DFT results

compound & symmetry & case & lab value & method & remark & calculated energy band gap [eV] \\
\hline
PdCo3Te8 & C2/m, monoclinic & - & - & HSE06 & - & 0.00 \\
Bi2SbTe3 & P-3m1, trigonal & -1.5% uniaxial strain along [0001] & - & HSEsol & - & 0.00 \\
InZnAsSe & R3m, rhombohedral & +3% biaxial strain in the (0001) plane & - & WC & doubtful: the gap is so narrow that the bands may be crossed or inverted & 0.08 \\
C7H9N & C2/c, monoclinic & at 6 GPa & - & B1WC & - & 4.20 \\
C14H24CoN2O15As4 & C2/c, monoclinic & on the lattice of C14H24CoN2O15P4 & - & SCAN0 & doubtful: the run may have ended in a false, metastable or unconverged electronic or spin state & 4.55 \\
brownmillerite In2Sr2O5 & Ima2, orthorhombic & - & - & HSE06 & - & 2.30 \\
Si3Ge6C & R3m & - & - & LDA & - & 0.00 \\
MgMoF6 & P-31c & -1.6% biaxial strain in the (0001) plane & - & HSE06 & - & 2.22 \\
ordered Hg0.5Mg0.5S & R3m, rhombohedral & - & - & HSE06@PBE & - & 1.69 \\
NaLi2YP2 & P-3m1 & on the lattice of NaLi2AcP2 & - & HSE06 & - & 1.23 \\
GaCoMg & P4/nmm, tetragonal & - & - & HSE06 & - & 0.00 \\
MoV5 & P-3m1, trigonal & - & - & r²SCAN+SOC & - & 0.00 \\
Hf2NbSnS8 & P2/m & +2% uniaxial strain along [001], other dimensions held & - & rVV10 & - & 0.00 \\
Mg2PN3 & Cmc2_1, orthorhombic & +1.5% uniaxial strain along [001] & unstrained Mg2PN3 (Cmc21): band gap = 5.0 eV (powder, diffuse reflectance) & HSE06 & - & 5.12 \\
Mn3Au5 & Cmmm & at 6 GPa & - & r2SCAN & - & 0.00 \\
MgZnHg4S6 & Cm & - & - & r2SCAN & - & 0.71 \\
La2BaO4 & Cmcm, orthorhombic & +1.5% uniaxial strain along [100], other dimensions held & - & HSE06 & - & 3.91 \\
V2Ni4Ge5 & Ibam, orthorhombic & - & - & HSE12 & - & 0.00 \\
Al2NiMn & P4/mmm, tetragonal & - & - & r2SCAN & - & 0.00 \\
Zn2Hg4S3Te3 & P3m1, trigonal & - & - & SCAN & - & 0.00 \\
CuGdSTe & R-3m, rhombohedral & - & - & HSE06 & - & 1.72 \\
perfluoronaphthalene (C10F8) & - & - & - & DD-r²SCANH & - & 5.88 \\
TmMn2Sn2 & I4/mmm & - & - & PBEsol+DMFT & 4f levels left out & 0.00 \\
B19 AuTi & Pmma, orthorhombic & +1.5% uniaxial strain along [010] & - & PBEsol & - & 0.00 \\
Sc2CrNi9 & P4/mmm & +0.5% uniaxial strain along [001] & - & PBEsol & - & 0.00 \\
Sr3SnS & Pm-3m & - & - & HSE12s & - & 0.33 \\
Al2YInN4 & P3m1, trigonal & - & - & GW (G0W0@PBEsol) & - & 2.25 \\
zinc aluminate spinel & Fd-3m, cubic & +4.5% shear strain between [001] and [110] & - & MN12-SX & - & 5.77 \\
C2H6N10S2 & P-1, triclinic & -1% biaxial strain in the (001) plane & - & HLE16 & - & 2.52 \\
Cr3MoNbC2 & Cm, monoclinic & +2% uniaxial strain along [001] & - & HSEsol & - & 0.00 \\
Ba2CoAgN2 & Pmmm & - & - & PBEsol & - & 0.00 \\
InSbSe4 & C2/m, monoclinic & - & - & TASK & - & 0.00 \\